We ran PET-OMat-S (machine-learned potential) on Bi5Si3 [Pm-3m] and found that its cell volume per atom is 28 Å³ per atom.

We ran MACE-MPA-0 (machine-learned potential) on Ru2GeSi [P2_1] and found that its cell volume per atom is 14 Å³ per atom.

We ran PET-OMAD-S (machine-learned potential) on CsCl-type TaMo and found that its cell volume per atom is 16 Å³ per atom.

We ran PBEsol on the Ca-Au-Pb compound Ca2Au2Pb [P4/mbm] and found that its cell volume per atom is 24 Å³ per atom. In experiments on it, the volume is 24.72 Å³/atom (293 K, diffraction).

We ran PBEsol on SnSi3 (tin silicide) [C2/m] and found that its cell volume per atom is 23 Å³ per atom.

When In2Ga4Se3S3 [Cm] is calculated with LDA, the cell volume per atom is 24 Å³ per atom.

We ran PBE on the Li-Mg compound Li3Mg5 [Im-3m] and found that its cell volume per atom is 21 Å³ per atom.

We ran PBEsol on the K-Rb-Bi compound KRb3Bi8 [P-4m2] and found that its cell volume per atom is 36 Å³ per atom.

We ran LDA on TiSiS4 [P-4m2] and found that its cell volume per atom is 21 Å³ per atom.

When the Pt-Fe-Co-Ni compound PtFeCo3Ni3 [C2/m] is calculated with PET-OMat-S (machine-learned potential), the cell volume per atom is 12 Å³ per atom.

When pyrite-type NiAs2 [Pa-3] is calculated with r2SCAN, the cell volume per atom is 16 Å³ per atom. When it is measured, the volume is 16.01 Å³/atom (diffraction).

We ran PBE on Ti5CN4 [Immm] and found that its cell volume per atom is 10 Å³ per atom.

When Li2TaNbO6 [R3] is calculated with r2SCAN, the cell volume per atom is 11 Å³ per atom.

We ran MACE-MPA-0 (machine-learned potential) on CrSi [P213] and found that its cell volume per atom is 13 Å³ per atom. In the lab, it shows a volume of 12.33 Å³/atom (diffraction).

When Si7Ge [P-43m] is calculated with PET-OMat-S (machine-learned potential), the cell volume per atom is 21 Å³ per atom.

We ran PET-OMat-S (machine-learned potential) on Si6Sn5Ge [Cm] and found that its cell volume per atom is 27 Å³ per atom.

We ran PET-OMat-S (machine-learned potential) on Hf4Zr2C5N [Pm] and found that its cell volume per atom is 13 Å³ per atom.

When ZnGeO3 [C2/m] is calculated with PBE, the cell volume per atom is 11 Å³ per atom.

We ran PET-MAD-S 1.6 (machine-learned potential) on h-TiAl2 and found that its cell volume per atom is 16 Å³ per atom. Measurements on TiAl2 (Cmmm) find a volume of 16.09 Å³/atom (diffraction).

We ran PET-OMat-S (machine-learned potential) on SrGaSiH [P3m1] and found that its cell volume per atom is 19 Å³ per atom. In the lab, SrGaSiH (P3m1) shows a volume of 19.00 Å³/atom (diffraction).

We ran PET-MAD-S 1.6+D3(BJ) (machine-learned potential) on anti-CdCl2-type Cs2O (remark: doubtful: it relaxed to a cell whose proportions differ from the given one's by over 8%) and found that its cell volume per atom is 32 Å³ per atom. When it is measured, the volume is 33.10 Å³/atom (diffraction).

When rocksalt TiN is calculated with CHGNet 0.3.0 (machine-learned potential), the cell volume per atom is 10 Å³ per atom. Experiment gives it a volume of 9.49 Å³/atom (diffraction).

We ran PET-OMat-S (machine-learned potential) on Pt3Te4S2 [R3] and found that its cell volume per atom is 24 Å³ per atom.

We ran CHGNet 0.3.0 (machine-learned potential) on Ca3CoTiO6 (calcium cobalt titanium oxide) [R-3c] and found that its cell volume per atom is 12 Å³ per atom.

When K [Im-3m] is calculated with vdW-DF2, the cell volume per atom is 63 Å³ per atom. Experiment gives K (Im-3m) a volume of 71.77 Å³/atom (66 K, diffraction).

We ran PET-MAD-S 1.6 (machine-learned potential) on orthorhombic perovskite CsPbBr3 and found that its cell volume per atom is 38 Å³ per atom. In the lab, CsPbBr3 (Pnma) shows a volume of 39.66 Å³/atom (293 K, diffraction).

We ran PBEsol on Mn2PtNi9 [Cmmm] and found that its cell volume per atom is 11 Å³ per atom.

When Zn2SnSiO6 [R3] is calculated with LDA, the cell volume per atom is 10 Å³ per atom.

We ran PET-OMAD-S (machine-learned potential) on the Ag-Al-In compound Ag4Al3In [P-6m2] and found that its cell volume per atom is 17 Å³ per atom.

When TiO2(B) [C2/m] is calculated with Buckingham (force field), the cell volume per atom is 12 Å³ per atom. When TiO2 (P42/mnm) is measured, the volume is 10.38 Å³/atom (diffraction).

We ran PET-OMat-S+D3(BJ) (machine-learned potential) on Bi2Sc2S3Te3 [Cm] and found that its cell volume per atom is 27 Å³ per atom.

We ran r2SCAN on In2Ga2SbAsBi2 [R3m] and found that its cell volume per atom is 32 Å³ per atom.